Calculated properties

Compound, Symmetry, System, Method, Volume per atom [A^3/atom], measured
Sc₂HfNbAg₄, "Pmm2, no. 25", -, PET-OMat-S (machine-learned potential), 19.3, -
alpha-cristobalite SiO₂, -, -, SevenNet-0 (machine-learned potential), 15.4, "volume 14.27 Å³/atom (296 K, diffraction)"
CuInF₄, "R-3m, no. 166", -, SevenNet-l3i5 (machine-learned potential), 12.9, -
MoFeNi₂, "Pmmm, no. 47", -, MACE-MPA-0 (machine-learned potential), 12.3, -
Hg₂ZnTe₃, "Imm2, no. 44", uniaxial [010] strain of +1%, Stillinger-Weber (force field), 31.9, -
rock-salt GeTe, Fm-3m, -, DFT-LDA, 25.2, volume 26.81 Å³/atom (diffraction)
ordered Ge₀.₅Si₀.₅O₂, "P2₁, no. 4", -0.75% (001) biaxial strain, PET-OMat-S+D3(BJ) (machine-learned potential), 14.0, -
ordered Cd₀.₇₅Zn₀.₂₅Se, "Cmmm, no. 65", -, DFT (PBEsol), 21.5, -
MgZnAsF, "P3m1, no. 156", under 4 GPa, DFT (PBEsol), 18.8, -
Co₄NiSi₁₀, "C2/m, no. 12", uniaxial [001] strain of -0.8%, GFN1-xTB (tight binding), 13.8, -
ordered SnS₀.₅Se₀.₅, "Pmm2, no. 25", -, PET-OMAD-S (machine-learned potential), 25.2, -
ordered Ga₀.₅Al₀.₅As₀.₅Sb₀.₅, "R3m, no. 160", -, SevenNet-l3i5 (machine-learned potential), 27.2, -